{"formula": "CaIrO3", "sg": "Cmcm", "lab value": "saturation moment per atom = 0.008 μB (polycrystal, 5 K, SQUID magnetometry)", "xc": "DFT (r2SCAN)", "remark": "the magnetic order is undecided", "magnetic moment [μ_B/atom]": 0.0}
{"formula": "Ru1 Si4 V11", "sg": "#121", "xc": "DFT (r2SCAN)", "shear modulus [GPa]": 114, "modulus of elasticity [GPa]": 291}
{"formula": "MgZn2Ti2Nb2O12", "sg": "R-3", "case": "start: r²SCAN", "xc": "GW (G0W0 from r²SCAN)", "calculated VBM–CBM gap [eV]": 5.3}
{"formula": "O12 Sb1 Sc6", "sg": "#148", "xc": "DFT (r2SCAN)", "ΔE_f [eV atom⁻¹]": -3.3}